{"formula": "orthorhombic InS", "xc": "DFT-LDA", "mean atomic volume [Å^3/atom]": 22.1, "expt.": "volume 23.29 Å³/atom (diffraction)"}
{"formula": "Ni-Cu-Al compound Ni2CuAl", "sg": "P4/mmm, No. 123", "xc": "r2SCAN+rVV10", "mean atomic volume [Å^3/atom]": 11.1}
{"formula": "CsBrF2", "sg": "Pnnm, No. 58", "case": "+1.5% biaxial strain in (010), no Poisson relaxation", "xc": "evGW0@r2SCAN", "computed lowest direct bandgap [eV]": 8.305}
{"formula": "Ti3ReNi2", "sg": "P4/mmm", "xc": "HISS", "computed electronic band gap [eV]": 0.00}
{"formula": "ordered AlAs0.5P0.5", "sg": "R3m, No. 160", "xc": "r2SCAN meta-GGA", "mean atomic volume [Å^3/atom]": 21.7}
{"formula": "zinc-blende CdSe", "sg": "F-43m, No. 216", "case": "+1% (110) biaxial strain", "xc": "AM05", "strain energy [meV/atom]": 1.391, "average in-plane normal stress (+ tensile, − compressive) [GPa]": 0.791}
{"formula": "CaZr2TeO8", "sg": "Cmmm, No. 65", "xc": "HSEsol", "electron band mass [mₑ]": 0.78}
{"formula": "TaPt3", "sg": "P4/mmm", "xc": "DFT (PBEsol)", "ΔHf [eV per atom]": -0.46}
{"formula": "Cr-Co-Ni compound CrCoNi2", "sg": "P4/mmm, No. 123", "case": "in the CrCoPt2 lattice", "xc": "r2SCAN+SOC", "magnetic moment [Bohr magnetons per atom]": 1.68}
{"formula": "Hf2ZrNbN4 (hafnium zirconium niobium nitride)", "sg": "P4mm, No. 99", "xc": "HSE06 hybrid DFT", "computed electronic band gap [eV]": 0.00}
{"formula": "TiPt2S3Se3", "sg": "P3m1", "case": "on the lattice of HfPt2S3Se3", "xc": "rVV10", "remark": "without LO-TO splitting", "highest phonon wavenumber at q = 0 (without LO–TO splitting) [cm⁻¹]": 305}
{"formula": "perovskite YRuO3", "case": "+2.4% (010) biaxial strain", "xc": "DFT (PBEsol)", "frequency of the lowest Γ-point optical mode (negative values denote imaginary frequencies) [cm⁻¹]": 91.07}
{"formula": "ordered AlP0.75As0.25", "sg": "P-4m2, No. 115", "case": "-1% (001) biaxial strain", "xc": "MACE-MPA-0 (machine-learned potential)", "frequency of the lowest Γ-point optical mode (negative values denote imaginary frequencies) [cm⁻¹]": 103.3}
{"formula": "NaAsS2", "sg": "C2/c, No. 15", "xc": "HSE06 hybrid DFT", "computed electronic band gap [eV]": 1.81, "expt.": "NaAsS2 (P21/c): band gap 2.23 eV"}
{"formula": "In6As5N", "sg": "P31m, No. 157", "case": "-1% (10-10) biaxial strain", "xc": "GFN1-xTB (tight binding)", "strain energy [meV/atom]": 1.178, "average in-plane normal stress (+ tensile, − compressive) [GPa]": -0.744}
{"formula": "Tl-Cu-Bi compound TlCu2Bi", "sg": "Pmmn, No. 59", "xc": "HSEsol", "bulk modulus B [GPa]": 72}
{"formula": "CeFeGe3", "sg": "I4mm", "case": "-2% uniaxial strain along [001]", "xc": "r2SCAN meta-GGA", "strain energy [meV/atom]": 3.402, "uniaxial stress (tension positive) [GPa]": -2.812}
{"formula": "TaO (tantalum oxide)", "sg": "Fm-3m, No. 225", "xc": "r2SCAN meta-GGA", "mean atomic volume [Å^3/atom]": 11.2, "expt.": "volume 10.50 Å³/atom (diffraction)"}
{"formula": "ordered Si0.5Ge0.5", "sg": "Fmmm, No. 69", "case": "-1.5% (001) biaxial strain", "xc": "r2SCAN meta-GGA", "strain energy [meV/atom]": 5.194, "average in-plane normal stress (+ tensile, − compressive) [GPa]": -2.386}
{"formula": "B3N2As", "sg": "C222, No. 21", "xc": "r2SCAN meta-GGA", "frequency of the lowest Γ-point optical mode (negative values denote imaginary frequencies) [cm⁻¹]": 250.6, "average lattice thermal conductivity at 300 K [W/m·K]": 23.77, "isotropic average of the lattice thermal conductivity tensor at 300 K in the absence of isotopic disorder [W/m·K]": 23.96}
{"formula": "ZrW2SSe5", "sg": "P3m1, No. 156", "xc": "DFT-LDA", "remark": "doubtful: it includes the strain energy of another functional's geometry", "ΔHf [eV per atom]": -0.67}
{"formula": "Au-In compound Au5In", "sg": "P-62m, No. 189", "xc": "SevenNet-0 (machine-learned potential)", "remark": "doubtful: it relaxed to a cell whose proportions differ from the given one's by over 8%", "C44 [GPa]": 5.21, "Poisson's ratio (Hill)": 0.463, "polycrystalline longitudinal sound velocity [km s⁻¹]": 2.802, "vt (polycrystal) [km s⁻¹]": 0.736, "elastic-constant Debye temperature TD [K]": 93.95}
{"formula": "Mg-Hf-Ga compound MgHfGa2", "sg": "P4/mmm, No. 123", "xc": "SOGGA", "ΔHf [eV per atom]": -0.38}
{"formula": "BaMg2Cu2", "sg": "I4/mmm", "xc": "r2SCAN meta-GGA", "mean atomic volume [Å^3/atom]": 23.6}